Computed values

GFN1-xTB (tight binding) gives Si3CGe2 (space group P3m1) (+1% biaxial strain in the (0001) plane) a volume of 19.2 A^3/atom.
DFT (PBEsol) predicts that ordered Hg₀.₂₅Mg₀.₇₅S₀.₅Se₀.₅ (space group No. 25) has a volume of 25.0 A^3/atom.
DFT (PBE) gives δ-niobium nitride a volume of 11.0 A^3/atom. Experiment gives it a volume of 10.50 Å³/atom (diffraction).
DFT (PBEsol) predicts that ordered Hf₀.₅Ti₀.₅O₂ (space group No. 88) has a volume of 10.4 A^3/atom.
DFT (PBEsol) predicts that AgCuO (space group Cmme) has a volume of 14.6 A^3/atom.
DFT (PBE) gives InAl₃NAs₃ (space group No. 8) a volume of 21.6 A^3/atom.
r2SCAN meta-GGA gives ScGeSbTe₄ (space group No. 67) a volume of 30.4 A^3/atom.
r2SCAN meta-GGA gives LiHgO (space group No. 15) (at 2.5 GPa) a volume of 14.8 A^3/atom.